Compound & Symmetry & System & Method & Remark & Total (electronic + ionic) dielectric constant & observed \\
\hline
AlBNP & P3m1, no. 156 & (0001) in-plane biaxial strain of -3%, no out-of-plane cell relaxation & PBEsol & - & 10.1 & - \\
CuAu-I AlGaAs$_{2}$ & - & biaxial ε$_{∥}$ = -1%, (001) plane & PBE & doubtful & 14.0 & - \\
alpha-quartz SiO2 & P3221 & -0.8% biaxial strain in the (0001) plane & PBE & - & 4.6 & unstrained SiO2 (quartz, P3121): static permittivity 4.5 (approximate) \\
ZnMgO$_{2}$ & Pmm2, no. 25 & - & PBEsol & - & 16.0 & - \\
Li$_{4}$PCl & R-3m, no. 166 & (0001) in-plane biaxial strain of -4.5%, no out-of-plane cell relaxation & PBEsol & doubtful & 12.7 & - \\
GaAl$_{5}$N$_{6}$ & P31m, no. 157 & -4.5% strain along [0001], no Poisson relaxation & PBEsol & - & 8.6 & - \\
LiAlF4 & Cmmm & - & PBEsol & - & 6.5 & - \\
SiGe$_{5}$N$_{8}$ & I-4, no. 82 & - & PBEsol & - & 11.6 & - \\
ZnCd$_{5}$S$_{6}$ & P3m1, no. 156 & biaxial ε$_{∥}$ = -1%, (0001) plane & PBEsol & doubtful & 9.5 & - \\
2H delafossite GaCuO$_{2}$ & - & - & PBEsol & - & 10.4 & - \\
layered NbLiO$_{2}$ & - & biaxial ε$_{∥}$ = -0.5%, (0001) plane & PBE & - & 15.5 & - \\
Ag2BaMgP2O8 & P-3m1 & - & PBEsol & - & 14.7 & - \\
YbNaS$_{2}$ & R-3m, no. 166 & - & PBEsol & - & 13.1 & - \\
Ag$_{2}$SO$_{4}$ & Fddd, no. 70 & keeping the Na$_{2}$SO$_{4}$ lattice & PBEsol & doubtful & 8.6 & - \\
Mg$_{4}$H$_{7}$F & Amm2, no. 38 & -1.5% [010] uniaxial strain & PBEsol & - & 9.6 & - \\
cubic antiperovskite Li$_{3}$OCl & - & biaxial ε$_{∥}$ = +0.75%, (111) plane & PBEsol & - & 15.8 & - \\
vacancy-ordered double perovskite PdRb$_{2}$Cl$_{6}$ & - & - & PBE & - & 7.1 & - \\
CO$_{2}$-V & - & - & PBEsol & - & 6.3 & CO2 (Pa-3): static permittivity 2.12 (polycrystal, 96% dense, time-domain reflectometry) \\
AlBN$_{2}$ & R3m, no. 160 & pressure: 2.5 GPa & PBEsol & - & 9.9 & - \\
4H-SiC & P63mc & at 5 GPa & PBE & - & 10.4 & SiC (4H, P63mc): static permittivity 10 (298 K, undoped) \\
Ba2ZrSnO6 & P4/mmm & at 6 GPa & PBE & - & 25.5 & - \\
ScLaO$_{3}$ & P3m1, no. 156 & keeping the LaYO$_{3}$ lattice & PBEsol & - & 29.5 & unstrained ScLaO3 (Pnma): static permittivity 30 (298 K) \\
cubic SrCl$_{2}$ & - & biaxial ε$_{∥}$ = +1%, (001) plane & PBEsol & - & 8.1 & unstrained SrCl2 (Fm-3m): static permittivity 9.2 (at 3.75 MHz) \\
orthorhombic MgSiN$_{2}$ & - & biaxial ε$_{∥}$ = +2.4%, (010) plane & PBEsol & - & 9.1 & unstrained MgSiN2 (Pna21): static permittivity 9.5 (powder) \\
TiZrN$_{2}$Br$_{2}$ & Pmm2, no. 25 & keeping the ZrTiN$_{2}$Cl$_{2}$ lattice & PBE+D3(BJ) & doubtful & 35.7 & - \\
CdBe$_{3}$S$_{3}$Se & R3m, no. 160 & - & PBEsol & doubtful & 9.2 & - \\
rutile GeO$_{2}$ & - & pressure: 5 GPa & PBEsol & - & 13.2 & GeO2 (P42/mnm) at ambient pressure: static permittivity 14.5 (single crystal, in the basal plane, infrared reflectance) \\
PdLi$_{2}$O$_{2}$ & Immm, no. 71 & - & PBE & - & 12.2 & - \\
O1-NiO2 & P-3m1 & -0.5% biaxial strain in the (0001) plane & PBE+D3(BJ) & doubtful & 15.3 & - \\
GeSiO$_{4}$ & Cmmm, no. 65 & (001) in-plane biaxial strain of +2%, no out-of-plane cell relaxation & PBEsol & - & 14.4 & - \\
LiKSe & P4/nmm, no. 129 & +0.8% [100] uniaxial strain & PBE+D4 & - & 8.4 & - \\
ScF$_{3}$ & R-3c, no. 167 & - & PBEsol & - & 8.1 & - \\